With PET-OMat-S (machine-learned potential), we obtain for Be₄CoAl in F-43m a formation enthalpy of -0.34 eV per atom.
Calculations on Ir₂Ni₄Al₂C in P4/mmm with DFT-LDA yield a volume per atom of 11.4 Å³ per atom.
With PET-MAD-S 1.6+D3(BJ) (machine-learned potential), we obtain for Sr₂MgZnP₂F₂ in P2₁/m (2/2 superlattice) a Hill-averaged shear modulus G_H of 37.55 GPa, a Young's modulus E in the Hill approximation of 94.20 GPa, a Poisson's ratio (Voigt–Reuss–Hill average) of 0.254, a longitudinal acoustic velocity (polycrystalline average) of 5.286 km s⁻¹, a S-wave velocity of the polycrystalline material of 3.034 km s⁻¹ and a Debye temperature from elastic wave velocities of 378.9 K.
With DFT (PBEsol), we obtain for CoNiCuAl₃ in Pmma (2/2 superlattice) a formation enthalpy of -0.51 eV per atom.
Calculations on LaSO in Cmce with SevenNet-l3i5 (machine-learned potential) yield a volume per atom of 19.7 Å³ per atom. When LaSO (Cmce) is measured, the volume is 19.43 Å³/atom (diffraction).
Calculations on La₂CoNi in P-6m2 (2/2 superlattice) with MACE-MPA-0 (machine-learned potential) yield a formation enthalpy of -0.19 eV per atom.
With PET-OMat-S (machine-learned potential), we obtain for Ta₃Fe₂ in I4/mmm an elastic stiffness constant C44 of 62.32 GPa, a largest normal-mode wavenumber at the simulation cell's Brillouin-zone center of 230.4 1/cm, a Poisson's ratio (Voigt–Reuss–Hill average) of 0.371, a longitudinal acoustic velocity (polycrystalline average) of 4.379 km s⁻¹, a S-wave velocity of the polycrystalline material of 1.984 km s⁻¹ and a Debye temperature from elastic wave velocities of 267.0 K.
Calculations on HfRhPdAg in Pmmm with SOGGA yield a density of electronic states g(E) within roughly 0.4 eV on either side of the Fermi level of 0.283 states/eV per atom.
Calculations on CeAuGe in P6₃mc with r2SCAN meta-GGA (remark: doubtful: it includes the strain energy of another functional's geometry) yield a formation enthalpy of -0.80 eV per atom.
With DFT (PBEsol), we obtain for TaTi in P4/nmm (4/4 superlattice) a density of electronic states g(E) within roughly 0.4 eV on either side of the Fermi level of 1.759 states/eV per atom.
Calculations on CrFeIrPt in Pmm2 (2/2 superlattice) with r2SCAN meta-GGA (remark: not the ground state) yield a density of electronic states g(E) within roughly 0.4 eV on either side of the Fermi level of 0.866 states/eV per atom, a near-E_F spin polarization of 18.71 % and a highest spin magnetic moment among all atomic sites of 3.384 μ_B.
Calculations on InHSe in P-1 with DFT-LDA (remark: doubtful: it relaxed to a cell whose proportions differ from the given one's by over 8%) yield a harmonic mean of the directional hole effective masses of 0.910 mₑ.